Simulation summary

According to vdW-DF2, Y3Ag2Al7 in R-3m has an average volume per atom of 20.4 A^3/atom.

At the PBEsol level, SnGe12Si in R3m (P = 8 GPa) shows an average volume per atom of 21.2 A^3/atom.

According to EAM (force field), WAl8 in I4/mmm ((001) biaxial strain, ε = +2%) (remark: doubtful: it relaxed to a cell whose proportions differ from the given one's by over 8%) has an average volume per atom of 16.9 A^3/atom.

At the r2SCAN level, Hf5Ge3 in P63/mcm shows an average volume per atom of 18.9 A^3/atom.

At the r2SCAN level, MgLi2TiS4 in I-42m shows an average volume per atom of 21.4 A^3/atom.

At the r2SCAN level, YZn2Al in P63/mmc shows an average volume per atom of 18.8 A^3/atom.

According to rVV10, C4H6N6O3 in C2/c ((001) biaxial strain, ε = +2.4%) has an average volume per atom of 9.6 A^3/atom. Measurements on unstrained C4H6N6O3 (C2/c) find a volume of 9.76 Å³/atom (100 K, diffraction).

According to LDA, LaPd in P63/mmc has an average volume per atom of 25.0 A^3/atom.